Crystal	Space group	Case	experiment	Theory	Remark	Result
Bi₃ScSe₃Te₃	-	nanosheet	-	DFT (PBE)	-	calculated lowest direct bandgap 0.867 eV
MnS (manganese sulfide)	R3̄m	uniaxially strained by -0.8% along [0001]	-	WC	-	net spin moment 0.00 μB/atom
LaAgOS (lanthanum silver oxysulfide)	P3m1	-	LaAgOS (P4/nmm): volume 18.74 Å³/atom (diffraction)	SevenNet-l3i5+D3(BJ) (machine-learned potential)	-	mean atomic volume 21.6 Å^3/atom
Ni₂GaAl₂	P3m1	-	-	DFT (PBEsol)	-	unit-cell edge length a 4.005 Å; lattice constant c 4.867 Å; ρ 5.920 g cm⁻³; ⟨dNN⟩ 2.419 Å; minimum first-shell distance around Al 2.411 Å; largest Al–ligand distance in the first coordination shell 2.891 Å
Lu₃Ru₂	P6₃/m	-	-	DFT (r2SCAN)	-	E_form -0.33 eV/atom
Hf₃ZrS₅Se₃	Cm	-	-	r2SCAN+D3(BJ)	-	mean atomic volume 23.6 Å^3/atom
GaPSe₄	I4̄	(001) biaxial strain, ε∥ = -3.6%, ε⊥ = 0	-	DFT (PBE)	-	me* 0.64 m_0
LiCrAsBr	P3m1	-	-	revPBE	-	frequency of the lowest Γ-point optical mode (negative values denote imaginary frequencies) 81.94 cm⁻¹
Mo₃ReS₈	Pmm2	-2% (010) biaxial strain	-	r2SCAN+D3(BJ)	-	density of electronic states g(E) within roughly 0.4 eV on either side of the Fermi level 0.223 states/eV per atom; total energy per atom referenced to zero strain 11.18 meV atom⁻¹; half-trace of the in-plane stress tensor (compression negative) -5.087 GPa
AlBNP	P3m1	-	-	PET-OMat-S (machine-learned potential)	-	frequency of the lowest Γ-point optical mode (negative values denote imaginary frequencies) 170.9 cm⁻¹
SbNbTe₄	P6̄m2	at 1 GPa	-	DFT (r2SCAN)	-	density of electronic states g(E) within roughly 0.2 eV on either side of the Fermi level 0.831 states/eV per atom
GdErV2O8	I-4m2	+3.6% shear strain between [110] and [001]	-	DFT (PBE)	doubtful: the cells may be in different spin or electronic states, so their differences needn't come from the stated change	total energy per atom referenced to zero strain -31.67 meV atom⁻¹